Experimentally, Ba2LaNbO6 (C2/m) has a volume of 16.10 Å³/atom (diffraction). With DFT (r2SCAN), we obtain for Ba2LaNbO6 (space group C2/m, monoclinic) an atomic volume of 16 Å³ per atom. With DFT (r2SCAN), we obtain for Ba3Cu2O5 (space group Immm) a bulk modulus of 98 GPa. Calculations on AlFeHf (space group Cmcm, orthorhombic) with DFT (r2SCAN) yield an atomic volume of 16 Å³ per atom. As measured, SmOF (phase not stated) has a density of 7.17 g/cm³. Calculations on rhombohedral samarium oxyfluoride with DFT (r2SCAN) yield a density ρ of 7.23 g/cm³ and a ΔE vs. competing phases of -50 meV per atom. With r²SCAN+U, with HSE06's ε∞, we obtain for lithium gadolinium molybdate (space group P2/c, monoclinic) a highest zone-centre phonon wavenumber with the longitudinal-optical (LO) correction of 944 cm-1 and a highest principal index of refraction of 2.06. Calculations on CsCl-type IrZr with DFT (r2SCAN) yield a total magnetic moment per atom of 0.0 μB per atom. Calculations on InLuO3 (space group P63cm, hexagonal) with DFT (r2SCAN) yield a r2SCAN-BTE phonon thermal conductivity at room temperature, maximised over all directions of 10.70 W/mK. With DFT (r2SCAN), we obtain for N3Ti4Zn (space group P63/mmc, hexagonal) a majority-minus-minority spin polarisation of the current of 0.00 %, a ħω_p (minimum over directions) of 2.73 eV, a highest Drude plasma frequency along any direction of 3.34 eV, a ρλ of 14.8 10⁻¹⁶ Ω m², a ρ0λ along the optimal transport axis of 13.0 10⁻¹⁶ Ω m² and a resistivity times electron mean free path along the axis where the product is largest of 20.9 10⁻¹⁶ Ω m².